First-principles data

UAsSe in #129 by r2SCAN => magnetic moment 0.88 μB/atom [expt.: saturation moment per atom = 0.43 μB (4.2 K, spontaneous moment from easy-axis magnetisation)]
CoNi in P4/nmm by WC => magnetic moment 1.12 μB/atom [expt.: Co0.5Ni0.5 (alloy, fcc, Fm-3m): saturation moment per atom = 1.173 μB (298 K)]
Co₃Pt in #123 by PBEsol => magnetic moment 1.34 μB/atom
Na₂TiAlTe₄ in #164, (2,2) superlattice by LDA => magnetic moment 0.10 μB/atom
UPS in #129 by r2SCAN => magnetic moment 0.83 μB/atom [expt.: saturation moment per atom = 0.3433 μB (single crystal, 20 K, vibrating-sample magnetometry)]
Ru₂CoNi₂Al₃ in #160 by LDA => magnetic moment 0.29 μB/atom
ZrTiMn₂Co₂Ga₂ in #115, (2,2) superlattice by PBEsol => magnetic moment 0.24 μB/atom
FePtCo₂Pd₈ in #6 by r2SCAN => magnetic moment 0.85 μB/atom
Co3Ni in C2/m by PBEsol => magnetic moment 1.36 μB/atom
MgNbCo₂ in #225 by LDA => magnetic moment 0.14 μB/atom
IrNi₄ in #87 by r2SCAN => magnetic moment 0.73 μB/atom
1T-MnSe2 in P-3m1 by mBEEF => magnetic moment 1.00 μB/atom [expt.: MnSe2 (P-3m1): saturation moment per atom = 1.3 μB (monolayer, film, approximate, MBE-grown on GaSe-seeded GaAs)]
FeNi₅ in #65 by r2SCAN => magnetic moment 1.09 μB/atom
CrFeGe₂ in #225 by PBEsol => magnetic moment 0.45 μB/atom
MnIr5 in Cmmm by BEEF-vdW => magnetic moment 0.31 μB/atom
RbEuO₂ in #166 by r2SCAN => magnetic moment 1.50 μB/atom
Ba₂Co₃Rh₃Pb₄ in #191, (1,1) superlattice by r2SCAN (remark: doubtful) => magnetic moment 0.24 μB/atom
MoWB₂O₈ in #81, (1,1) superlattice by rSCAN => magnetic moment 0.17 μB/atom
Mn₂CoRhZn₄ in #123, (2,2) superlattice by HSE06 => magnetic moment 1.25 μB/atom
TiMn₂B in #63 by r2SCAN => magnetic moment 0.38 μB/atom
OsMnSn₄ in #97 by r2SCAN => magnetic moment 0.50 μB/atom
HfTiFe₈Zn₂ in #115, (2,2) superlattice by PBEsol (remark: doubtful) => magnetic moment 0.95 μB/atom
Ba2RuNbO6 in Fm-3m by PBEsol => magnetic moment 0.10 μB/atom
WCo₄Pt in #216 by AM05 => magnetic moment 0.61 μB/atom